crystal & space group & system & observed & functional & remark & result \\
\hline
CdZn2S3 & R3m & - & - & hybrid DFT (HSE06) & - & computed widest gap near the Fermi level 2.657 eV; computed gap between filled and empty levels 2.657 eV \\
PdCu2In & P4/mmm & - & - & DFT (PBEsol) & - & density of states within about 0.4 eV of the Fermi level 0.364 states/eV per atom \\
IrCo & R-3m & (0001) surface, 8.3 Å film & - & DFT-LDA & - & net magnetic moment 1.02 μB per atom \\
double perovskite La2ZnIrO6 & - & - & ordered moment = 0.87 μB (monoclinic double perovskite, for Ir, 1.8 K, neutron powder diffraction) & HSE12s & - & largest spin moment on one atom 0.611 μB \\
ZnIn2 & Fm-3m, cubic & thallium dopant on an indium site, substituted fraction x = 1/16 & - & TM & doubtful: it includes the strain energy of another functional's geometry & substitution energy 0.30 eV \\
MnPt3Sb8 & R-3 & (0001) surface, 11.1 Å film & - & hybrid DFT (HSE06) & not the ground state & net magnetic moment 0.25 μB per atom \\
Lu2Cu2SrPbSe6 & Amm2, orthorhombic & - & - & DFT (PBEsol) & - & shear modulus (Hill average) 16.23 GPa; Young's modulus (Hill average) 44.42 GPa; highest zone-centre vibration of the computed cell 189.1 cm⁻¹; energy of mixing from LuCuPbSe3 and LuCuSrSe3 in the Cmcm structure -0.457 meV/atom; Poisson's ratio (Hill average) 0.368; longitudinal speed of sound in a polycrystal 3.204 km/s \\
CaSi3 & I4/mmm, tetragonal & bismuth dopant on a silicon site (site 2 of 2), substituted fraction x = 1/48 & - & HSE12 & - & density of states within about 0.4 eV of the Fermi level 0.245 states/eV per atom \\
HfTiN2 & R-3m, rhombohedral & - & - & r²SCAN+SOC & - & density of states within about 0.2 eV of the Fermi level 0.392 states/eV per atom; mean Fermi velocity 6.467 10⁵ m/s \\
Zr2CrZn & P4/mmm, tetragonal & - & - & PET-OMat-S (machine-learned potential) & - & bulk modulus 104 GPa \\
TaPd2Cu & P4/mmm & - & - & DFT (PBEsol) & - & formation energy -0.27 eV per atom \\
In5Ga3Se4S4 & P1 & I substituting for Se (site 2 of 4), 1 in 8 & - & DFT-LDA & doubtful: it includes the strain energy of another functional's geometry & substitution energy 0.89 eV \\
Sc4GaAl3N8 & Cm & neutral H interstitial, 32-atom cell & - & DFT (r2SCAN) & - & largest shift of a host atom 0.542 Å \\
ZrTiNb2Si8 & C222, orthorhombic & - & - & DFT (r2SCAN) & - & density of states within about 0.4 eV of the Fermi level 0.253 states/eV per atom; energy of mixing from TiNbSi4 and ZrNbSi4 in the F222 structure 3.636 meV/atom \\
TiSn2TaSe6S2 & Pm, monoclinic & - & - & DFT-LDA & - & density of states within about 0.4 eV of the Fermi level 0.308 states/eV per atom \\
PtPd2Al & I4/mcm & Ag substituting for Pt, 1 in 8 & - & r²SCAN+rVV10 & - & substitution energy 0.63 eV \\